Calculated properties

According to PET-OMat-S (machine-learned potential), Y6ScInN8 (space group C2/m, no. 12) (uniaxial [001] strain of +0.75%) has a cell volume per atom of 14 Å3/atom.
At the PET-OMat-S (machine-learned potential) level, HfZrSi2O8 (space group Pmm2, no. 25) (at a pressure of 7.5 GPa) shows a cell volume per atom of 10 Å3/atom.
According to PBE, LuNiSn (space group Pnma, no. 62) has a cell volume per atom of 19 Å3/atom.
At the PBE+U level, RbKMnO2 (space group C2/c, no. 15) shows a cell volume per atom of 21 Å3/atom.
At the PET-OMat-S (machine-learned potential) level, Ta3Mo3Ga2C4 (space group P3m1, no. 156) shows a cell volume per atom of 13 Å3/atom.
At the PBEsol level, Pb2Ir2O5 (space group P4/mmm, no. 123) shows a cell volume per atom of 14 Å3/atom.
According to LDA, zincblende SnC has a cell volume per atom of 16 Å3/atom.
When ZnSe (P63mc) is measured, the volume is 22.39 Å³/atom (diffraction). At the PBE level, wurtzite ZnSe shows a cell volume per atom of 24 Å3/atom.